Calculated properties

HfPd8 (I4/mmm), +1% uniaxial strain along [001]
functional: r2SCAN+SOC
D(E) averaged from about 0.2 eV below to about 0.2 eV above E_F: 0.882 states/eV per atom
strain energy per atom: 0.546 meV/atom
longitudinal stress in uniaxial tension (+) or compression (−): 0.908 GPa

TaCu3 (#59)
functional: EAM (force field)
remark: doubtful: it relaxed to a cell whose proportions differ from the given one's by over 8%
θ_D from the mean sound velocity: 313.9 K

Ba2RuCoO6 (#225)
functional: MVS
net magnetization: 0.69 μB per atom

Hf3TiTe8 (#12)
functional: LDA
D(E) averaged from about 0.4 eV below to about 0.4 eV above E_F: 0.379 states/eV per atom

CsFe2Bi2 (#139)
functional: r²SCAN
computed electronic band gap: 0.00 eV

AlBiSe (Pnma)
functional: PET-OMat-S (machine-learned potential)
lowest q = 0 optical phonon frequency ν_opt (minus sign if imaginary): 24.36 1/cm

Al4SnGeTe2 (#82), uniaxial [110] strain of +2.4%
functional: r²SCAN
V/N: 28.8 Å^3/atom

Cd2Pb3SnS6 (#156)
functional: PET-OMAD-S (machine-learned potential)
elastic tensor component C44: 37.11 GPa
ν_H: 0.319
v_L (polycrystal): 3.712 km s⁻¹
aggregate shear-wave velocity V_S: 1.914 km s⁻¹
θ_D from the mean sound velocity: 223.6 K

GeSiO4 (#113), biaxially strained by -1.6% in the (100) plane
functional: MACE-MPA-0 (machine-learned potential)
strain energy per atom: 6.861 meV/atom
mean in-plane stress (negative in compression): -7.783 GPa

Al8C2S7O (#8), biaxially strained by +1.5% in the (010) plane
functional: DD-RSH-CAM
computed electronic band gap: 3.48 eV

Mg2MnIBr5 (Cm), spins alternating (010) planes
functional: vdW-DF2
net magnetization: 0.00 μB per atom

brownmillerite Sr2In2O5, biaxially strained by +0.8% in the (100) plane
functional: r²SCAN
V/N: 15.8 Å^3/atom
lab value: unstrained Sr2In2O5 (Ima2): volume = 15.46 Å³/atom (diffraction)

DyAgCu4 (#216)
functional: GGA-PBEsol
V/N: 14.5 Å^3/atom

NbCu2 (#139), keeping the MoCu2 lattice
functional: SG4
θ_D from the mean sound velocity: 393.1 K

GaB3NPAs2 (Cm)
functional: GGA-PBEsol
V/N: 12.6 Å^3/atom

BaMgSeSO8 (#146), pressure: 2.5 GPa
functional: HSE
computed direct gap E_g,dir: 6.620 eV

V3Cr3Ge2 (#25)
functional: r²SCAN
longest V–neighbour distance in the first coordination sphere: 2.842 Å

Au2Sn3Pb (#224)
functional: LDA (VWN)
remark: doubtful
D(E) averaged from about 0.4 eV below to about 0.4 eV above E_F: 0.584 states/eV per atom

Cr6IrRh (#200), biaxially strained by +1% in the (001) plane
functional: GGA-PBEsol
D(E) averaged from about 0.2 eV below to about 0.2 eV above E_F: 1.549 states/eV per atom
strain energy per atom: 3.757 meV/atom
mean in-plane stress (negative in compression): 5.052 GPa

C14H10Cl4FeO2S7 (P-1), at 4 GPa
functional: TASK
maximum spin magnetic moment on a single atom: 4.006 Bohr magnetons

Pb2AlTaO6 (P4/mmm), on the lattice of Pb2FeTaO6
functional: GGA-PBEsol
onset energy of strong light absorption (abs. coeff. 10/μm): 3.243 eV
reflectance (589 nm): 23.05 %
index of refraction n for 589 nm light: 2.846
extinction coefficient k at 589 nm: 0.002
index of refraction n for 193 nm light: 1.854
extinction coefficient k at 193 nm: 1.995

Sn3GeO8 (Immm), -0.8% biaxial strain in the (001) plane
functional: WC
computed direct gap E_g,dir: 1.233 eV

Ni2PdAl (#123)
functional: PBEsol+SOC
net magnetization: 0.15 μB per atom

anosovite-type Ta3N5, uniaxial [100] strain of +3%
functional: HSE06@PBE
computed direct gap E_g,dir: 2.548 eV